- SnCdO2 in Cmc21, at 1 GPa: rev-vdW-DF2 crystallographic density Dx 7.245 g/cc, mean nearest-neighbour distance 2.142 Å, average distance from the Cd site to its 2 nearest neighbors 2.344 Å
- Al₂PBi in P3m1, No. 156: GGA-PBEsol crystallographic density Dx 4.756 g/cc, mean nearest-neighbour distance 2.482 Å, lattice constant a 4.156 Å, unit cell dimension c 20.59 Å, average distance from the Bi site to its 4 nearest neighbors 2.667 Å
- open-framework Si (Si24) in Cmcm: GGA-PBE crystallographic density Dx 2.113 g/cc, mean nearest-neighbour distance 2.356 Å, lattice constant a 3.857 Å, lattice parameter b 10.76 Å, unit cell dimension c 12.76 Å, minimum distance from Si to any other atom 2.351 Å [measured: density = 2.163 g/cm³ (Si24), a = 3.815, b = 10.684, c = 12.628 Å (single crystal, 100 K, single-crystal X-ray diffraction, on the paper's own axes)]
- BaCdSnH2 in P3m1: GGA-PBEsol crystallographic density Dx 6.223 g/cc, mean nearest-neighbour distance 2.058 Å, lattice constant a 4.846 Å, unit cell dimension c 4.861 Å, average distance from the Ba site to its 6 nearest neighbors 2.825 Å
- W3SnS4Te4 in P3m1: PBE+D3(BJ) crystallographic density Dx 8.361 g/cc, mean nearest-neighbour distance 2.597 Å, lattice constant a 3.349 Å, unit cell dimension c 26.77 Å, average distance from the Sn site to its 3 nearest neighbors 2.544 Å
- NiAs-type BiPt: GGA-PBEsol crystallographic density Dx 14.82 g/cc, mean nearest-neighbour distance 2.805 Å, lattice constant a 4.366 Å, unit cell dimension c 5.483 Å, average distance from the Pt site to its 8 nearest neighbors 2.837 Å [measured: a = 4.31, c = 5.49 Å (NiAs type)]
- cubic barium titanate in Pm3̄m, No. 221: GGA-PBEsol crystallographic density Dx 6.148 g/cc, mean nearest-neighbour distance 2.154 Å, lattice constant a 3.979 Å, minimum distance from Ti to any other atom 1.989 Å [measured: density = 6.02 g/cm³ (cubic), a = 4 Å (cubic perovskite, high-temperature paraelectric phase)]
- L10 iron palladium: GGA-PBEsol crystallographic density Dx 10.23 g/cc, mean nearest-neighbour distance 2.644 Å, lattice constant a 2.664 Å, unit cell dimension c 3.711 Å, average distance from the Pd site to its 12 nearest neighbors 2.651 Å [measured: a = 2.73, c = 3.73 Å (L1_0, small primitive tetragonal cell)]
- MgCdHg2Te4 in Pmm2: r²SCAN crystallographic density Dx 6.216 g/cc, mean nearest-neighbour distance 2.819 Å, lattice constant a 4.641 Å, lattice parameter b 9.272 Å, unit cell dimension c 6.507 Å, average distance from the Te site to its 4 nearest neighbors 2.833 Å
- TaBGe₂ in P3m1, No. 156: r²SCAN crystallographic density Dx 8.171 g/cc, mean nearest-neighbour distance 2.270 Å, lattice constant a 3.781 Å, unit cell dimension c 5.533 Å, average distance from the Ta site to its 7 nearest neighbors 2.512 Å
- ruthenium monosilicide in Fm3̄m, No. 225: GGA-PBE crystallographic density Dx 7.361 g/cc, mean nearest-neighbour distance 2.442 Å, lattice constant a 4.885 Å, minimum distance from Ru to any other atom 2.442 Å [measured: RuSi (cubic): density = 8.246 g/cm³]
- B₄PSb₃ in Amm2, No. 38: GGA-PBE crystallographic density Dx 5.483 g/cc, mean nearest-neighbour distance 2.126 Å, lattice constant a 3.609 Å, lattice parameter b 7.216 Å, unit cell dimension c 10.22 Å, average distance from the B site to its 4 nearest neighbors 2.214 Å
- ScGaN2 in P3m1: r²SCAN crystallographic density Dx 4.568 g/cc, mean nearest-neighbour distance 1.990 Å, lattice constant a 3.373 Å, unit cell dimension c 5.266 Å, average distance from the Sc site to its 4 nearest neighbors 2.071 Å
- AgCo in R-3m: GGA-PBEsol crystallographic density Dx 10.10 g/cc, mean nearest-neighbour distance 2.673 Å, lattice constant a 2.673 Å, average distance from the Co site to its 12 nearest neighbors 2.687 Å
- Ba₂ZrHfO₆ in P4/mmm, No. 123: GGA-PBE crystallographic density Dx 7.082 g/cc, mean nearest-neighbour distance 2.278 Å, lattice constant a 4.218 Å, unit cell dimension c 8.439 Å, average distance from the Hf site to its 6 nearest neighbors 2.104 Å
- WMoS₆ in Amm2, No. 38: rev-vdW-DF2 crystallographic density Dx 4.627 g/cc, mean nearest-neighbour distance 2.258 Å, lattice constant a 4.663 Å, lattice parameter b 4.531 Å, unit cell dimension c 16.04 Å, average distance from the S site to its first coordination shell 2.336 Å
- Pb₄C₃Ge in Cm, No. 8: GGA-PBE crystallographic density Dx 9.195 g/cc, mean nearest-neighbour distance 2.108 Å, lattice constant a 12.42 Å, lattice parameter b 2.945 Å, unit cell dimension c 9.476 Å, conventional unit cell angle β 102.4 deg
- TcNBr in P-6m2: rVV10 crystallographic density Dx 7.136 g/cc, mean nearest-neighbour distance 2.378 Å, lattice constant a 3.005 Å, unit cell dimension c 11.41 Å, average distance from the Tc site to its first coordination shell 2.587 Å
- Al₂PSb in R3m, No. 160: GGA-PBEsol crystallographic density Dx 3.502 g/cc, mean nearest-neighbour distance 2.446 Å, lattice constant a 4.099 Å, unit cell dimension c 20.20 Å, average distance from the Al site to its 4 nearest neighbors 2.520 Å
- rhombohedral KNbO3 in R3m: GGA-PBEsol crystallographic density Dx 4.665 g/cc, lattice constant a 5.652 Å, unit cell dimension c 6.949 Å [measured: KNbO3 (orthorhombic, Amm2): density = 4.617 g/cm³]
- V₈Al₂C₃N₃ in P3m1, No. 156: GGA-PBE crystallographic density Dx 5.338 g/cc, mean nearest-neighbour distance 2.112 Å, lattice constant a 2.925 Å, unit cell dimension c 22.66 Å, average distance from the V site to its first coordination shell 2.046 Å
- wurtzite gallium phosphide: GGA-PBEsol crystallographic density Dx 4.163 g/cc, mean nearest-neighbour distance 2.351 Å, lattice constant a 3.832 Å, unit cell dimension c 6.318 Å, average distance from the Ga site to its 4 nearest neighbors 2.354 Å [measured: GaP (P63mc): a = 3.842, c = 6.335 Å (nanostructure, synchrotron X-ray diffraction); GaP (zinc blende, F-43m): density = 4.138 g/cm³]
- CdAg in Pm3̄m, No. 221: GGA-PBEsol crystallographic density Dx 10.07 g/cc, mean nearest-neighbour distance 2.868 Å, lattice constant a 3.311 Å, average distance from the Cd site to its 8 nearest neighbors 2.868 Å [measured: a = 3.32 Å (CsCl type)]
- IrCu in P6₃/mmc, No. 194: GGA-PBEsol crystallographic density Dx 16.36 g/cc, mean nearest-neighbour distance 2.617 Å, lattice constant a 2.660 Å, unit cell dimension c 8.474 Å, average distance from the Ir site to its 12 nearest neighbors 2.638 Å
- CdNi₂O₄ in Fd3̄m, No. 227, under biaxial strain of +0.75% in the (110) plane: GGA-PBEsol crystallographic density Dx 6.438 g/cc, mean nearest-neighbour distance 1.977 Å, distance from oxygen to the closest atom in its first coordination shell 1.946 Å, largest O–ligand distance in the first coordination shell 2.144 Å, (110) out-of-plane strain -0.895 %
- InGa₂AlS₆ in R3, No. 146: GGA-PBEsol crystallographic density Dx 4.216 g/cc, mean nearest-neighbour distance 2.400 Å, lattice constant a 6.210 Å, unit cell dimension c 16.76 Å, average distance from the S site to its first coordination shell 2.459 Å
- ScLuAl₂O₆ in Pmma, No. 51: GGA-PBE crystallographic density Dx 6.175 g/cc, mean nearest-neighbour distance 1.942 Å, lattice constant a 7.493 Å, lattice parameter b 5.187 Å, unit cell dimension c 5.118 Å, average distance from the Sc site to its 5 nearest neighbors 2.170 Å
- MgZnGa4O8 in F-43m, -1.2% biaxial strain in the (110) plane: GGA-PBE crystallographic density Dx 5.529 g/cc, mean nearest-neighbour distance 1.990 Å, distance from magnesium to the closest atom in its first coordination shell 1.974 Å, largest Mg–ligand distance in the first coordination shell 1.986 Å, (110) out-of-plane strain 0.913 %
- BiVO₃ in R3m, No. 160: GGA-PBE crystallographic density Dx 7.893 g/cc, mean nearest-neighbour distance 2.014 Å, lattice constant a 5.638 Å, unit cell dimension c 7.060 Å, average distance from the V site to its 6 nearest neighbors 2.020 Å
- FeB-type hafnium monosilicide: GGA-PBE crystallographic density Dx 9.990 g/cc, mean nearest-neighbour distance 2.592 Å, lattice constant a 6.902 Å, lattice parameter b 3.792 Å, unit cell dimension c 5.248 Å, average distance from the Hf site to its 7 nearest neighbors 2.759 Å [measured: density = 10.28 g/cm³ (X-ray), a = 6.889, b = 3.772, c = 5.223 Å (diffraction, on the paper's own axes)]
- GaB₂N₂Sb in Cm, No. 8: rVV10 crystallographic density Dx 3.436 g/cc, mean nearest-neighbour distance 1.594 Å, lattice constant a 6.844 Å, lattice parameter b 7.600 Å, unit cell dimension c 4.953 Å, conventional unit cell angle β 115.2 deg
- matlockite-type bismuth oxybromide: PBE+D3(BJ) crystallographic density Dx 8.059 g/cc, mean nearest-neighbour distance 2.620 Å, lattice constant a 3.937 Å, unit cell dimension c 8.108 Å, average distance from the Br site to its 17 nearest neighbors 3.599 Å [measured: density = 8.082 g/cm³ (tetragonal, E0_1 type), a = 3.916, c = 8.077 Å (PbFCl type)]